Simulation summary

tetragonal RaBaN2H2 in P4mm; DFT (PBEsol); net magnetic moment: 0.00 μB/atom
hexagonal ThCo2H6 in P6/mmm; r2SCAN meta-GGA; largest atomic moment: 0.75 μB; size of the spin polarisation at Fermi level: 0.0 %
monoclinic AsPO4 in P21; HSE06 hybrid DFT; static dielectric constant: 15.5
tetragonal KTaF6 in P42/mcm; r2SCAN+rVV10; density: 4.28 g/cm³; energy above competing phases: -31 meV/atom; cohesive energy: 5.35 eV/atom
hexagonal Bi2Ti2PoS4 in P-6m2; r2SCAN+D4; volume: 24.4 Å³/atom
orthorhombic Ta6NbAl in Pmn21; r2SCAN meta-GGA; net magnetic moment: 0.00 μB/atom
ZnV2O6 in P-1; r2SCAN, at 300 K with vibrations; volume at 300 K with vibrations by r2SCAN: 11.30 Å³ per atom; vs experiment: ZnV2O6 (C2): volume 11.07 Å³/atom (diffraction)
rhombohedral YInS3 in R3m; r2SCAN+rVV10; net magnetic moment: 0.00 μB/atom